How well do first-principles methods describe VCo3 (P63/mmc)?

Lattice constant a
- calculated, optB86b-vdW: 4.937 Å
- calculated, OFR2: 4.914 Å
- calculated, r2SCANh: 5.11 Å
- calculated, BLYP: 5.041 Å
- calculated, B3LYP: 5.223 Å
- calculated, DFT (PBEsol): 4.909 Å
- calculated, r2SCAN meta-GGA: 4.974 Å
- calculated, optB88-vdW: 4.963 Å
- calculated, HSE06 hybrid DFT: 5.248 Å
- calculated, r2SCAN+rVV10: 4.961 Å
- calculated, DFT-LDA: 4.862 Å
- calculated, DFT (PBE): 4.975 Å
- calculated, PBE0: 5.196 Å
- calculated, vdW-DF2: 5.081 Å
- lab: 5.032 Å (diffraction)

Lattice constant c
- calculated, DFT-LDA: 11.85 Å
- calculated, DFT (PBE): 12.13 Å
- calculated, vdW-DF-cx: 11.98 Å
- calculated, HSE06 hybrid DFT: 12.75 Å
- calculated, PBE0: 12.88 Å
- calculated, r2SCAN meta-GGA: 12.13 Å
- calculated, DFT (PBEsol): 11.97 Å
- calculated, r2SCAN+rVV10: 12.1 Å
- calculated, r2SCAN+D4: 12.1 Å
- calculated, vdW-DF2: 12.38 Å
- calculated, revPBE+D3: 11.96 Å
- calculated, RPBE: 12.3 Å
- calculated, OFR2: 11.98 Å
- calculated, rev-vdW-DF2: 12.05 Å
- lab: 12.27 Å (diffraction)